Computed values

SCAN+rVV10 predicts that Hf₂K₂O₅ in C2/m has a mean electron mass of 0.50 m_e.
HSE06 predicts that Ru₂La₂MgLiSi₄ in C222 has a volume of 18.2 Å³/atom.
PET-OMat-S (machine-learned potential) predicts that Cs2KTbCl6 in P4/mmm (P4/mmm order with 67% unlike pairs) has an energy relative to the Fm-3m order of 50.24 meV/atom.
vdW-DF2 predicts that lanthanum chromate(V) (LaCrO₄) in C2/c has a net moment of 0.17 μB/atom.
PET-OMat-S (machine-learned potential) predicts that Pd₆TaSc in P4/mmm has a volume of 15.8 Å³/atom.
PBEsol predicts that Au3CuS2 in I41/amd has a calculated band gap of 0.18 eV.
r2SCAN-L predicts that TaNb2WTe8 in Imm2 has a density of states within about 0.4 eV of the Fermi level of 0.636 states/eV per atom.
HSE06 gives ordered Sn₀.₄₃₇₅Ge₀.₄₃₇₅Si₀.₁₂₅ in P3m1 a calculated band gap of 0.00 eV.
r2SCAN gives SnAgCa₄N₂ in Amm2 (uniaxial [001] strain of +1.2%) a density of states within about 0.2 eV of the Fermi level of 0.251 states/eV per atom, an energy relative to the unstrained cell of 0.617 meV/atom and a uniaxial stress, positive in tension of 0.768 GPa.
PBEsol gives AlNiCo in I4mm a net moment of 0.25 μB/atom.
r2SCAN gives Ni₉ScMg₂ in R3̄m ((0001) biaxial strain, ε = -1%) a density of states within about 0.4 eV of the Fermi level of 0.865 states/eV per atom, a spin polarisation near the Fermi level of -36.85 %, a largest spin moment on one atom of 0.373 μB, an energy relative to the unstrained cell of 2.678 meV/atom and a mean in-plane stress, positive in tension of -3.271 GPa.
r2SCAN+rVV10 gives Bi4SSeTe4 in R3m a volume of 32.4 Å³/atom.
HSE03+SOC gives C₁₆H₈F₄I₂N₂O₂ in P1̄ a calculated smallest direct gap of 2.578 eV and a hole mass (harmonic mean over directions) of 1.572 m_e.
SevenNet-0+D3(BJ) (machine-learned potential) gives NbVO₅ in P4/nmm (remark: doubtful: it relaxed to a cell whose proportions differ from the given one's by over 8%) an elastic constant C11 of 125.4 GPa, an elastic constant C12 of 135.3 GPa, an elastic constant C13 of 50.87 GPa, an elastic constant C33 of 65.72 GPa and an elastic constant C44 of 27.15 GPa.
r2SCAN+D3(BJ)-ATM gives C14H12Br4 in P-1 (at 1.5 GPa) a volume of 11.2 Å³/atom. In the lab, C14H12Br4 (P-1) at ambient pressure shows a volume of 12.28 Å³/atom (100 K, diffraction).
r2SCAN+D3(BJ) predicts that C₄N₅Se₃ in P1̄ (P = 4.5 GPa) has a volume of 12.5 Å³/atom.
AM05 gives In2Al3As4Sb in Imm2 a calculated band gap of 0.44 eV.
HSE06+D3 predicts that C₁₈H₁₂P₄ in P1̄ (P = 3 GPa) has a volume of 10.6 Å³/atom.
PBEsol gives CoVGe in P4₂/mmc a volume of 13.8 Å³/atom.
SevenNet-l3i5+D3(BJ) (machine-learned potential) gives CO2 in Pa-3 (at 2 GPa) a lowest optical phonon at the zone centre (negative if imaginary) of 69.98 cm⁻¹.
HSE06 gives FeCo3Ni3 in I4mm a net moment of 1.60 μB/atom.
PBEsol predicts that AlSc₂CSn in P4/mmm has a reflectance at 589 nm of 49.40 %, a refractive index at 589 nm of 3.177, an extinction coefficient at 589 nm of 2.769, a refractive index at 193 nm of 1.332 and an extinction coefficient at 193 nm of 1.992.
r2SCAN-L predicts that IrCr₃N in Pm3̄m has a net moment of 0.27 μB/atom.
WC predicts that Ag₃Hf in Pm3̄m (cell parameters taken from VAg₃) has a density of states within about 0.2 eV of the Fermi level of 1.169 states/eV per atom and a mean Fermi velocity of 3.244 10⁵ m/s.
HSE06 gives VZr₂Hf₃N₆ in P3m1 (+2% biaxial strain in (0001), no Poisson relaxation) a density of states within about 0.4 eV of the Fermi level of 0.295 states/eV per atom, an energy relative to the unstrained cell of 18.10 meV/atom and a mean in-plane stress, positive in tension of 12.37 GPa.
PBEsol gives GaFePdHf in I4̄m2 (under +2.4% shear between [001] and [110]) a net moment of 0.00 μB/atom.
PBEsol predicts that Ac2SeTeH2 in P-3m1 (on the lattice of Ac2SeTeF2) has a shear modulus (Hill average) of 37.71 GPa, a Young's modulus (Hill average) of 91.22 GPa, an elastic constant C11 of 106.3 GPa, an elastic constant C12 of 28.00 GPa and an elastic constant C13 of 28.38 GPa.
PBEsol+SOC gives CoCs₅SO₂ in P4/mmm (remark: doubtful) a mean electron mass of 0.62 m_e.
r2SCAN gives Ni₃Ta₂ in P4/nmm ((001) biaxial strain, ε = +0.5%) a density of states within about 0.2 eV of the Fermi level of 0.442 states/eV per atom, an energy relative to the unstrained cell of 0.762 meV/atom and a mean in-plane stress, positive in tension of 1.746 GPa.
r2SCAN predicts that Co₂Cu₃Ti₅ in P3m1 has a density of 6.370 g/cm³, a mean distance to the nearest neighbour of 2.604 Å, a lattice constant a of 2.781 Å, a lattice constant c of 21.32 Å and a mean distance from the Co site to its 12 nearest neighbours of 2.658 Å.
HSE06 gives CoUGe in P6₃/mmc a density of states within about 0.2 eV of the Fermi level of 0.304 states/eV per atom, a spin polarisation near the Fermi level of 47.29 % and a largest spin moment on one atom of 1.400 μB.
MACE-MPA-0 (machine-learned potential) predicts that AuKPSe₃ in C2/m (uniaxial [100] strain of +1.2%) has an energy relative to the unstrained cell of 0.230 meV/atom and a uniaxial stress, positive in tension of 0.210 GPa.